KBi2CuS4 (Cmc21): theory against experiment

Volume. Calculations give 24.06 Å³/atom with r2SCAN+D3, 24.96 Å³/atom with r2SCANh, 24.16 Å³/atom with r2SCAN+rVV10, 23.88 Å³/atom with DFT (PBEsol), 25.58 Å³/atom with DFT (PBE) and 24.9 Å³/atom with r2SCAN meta-GGA. In the lab it is 24.71 Å³/atom (diffraction).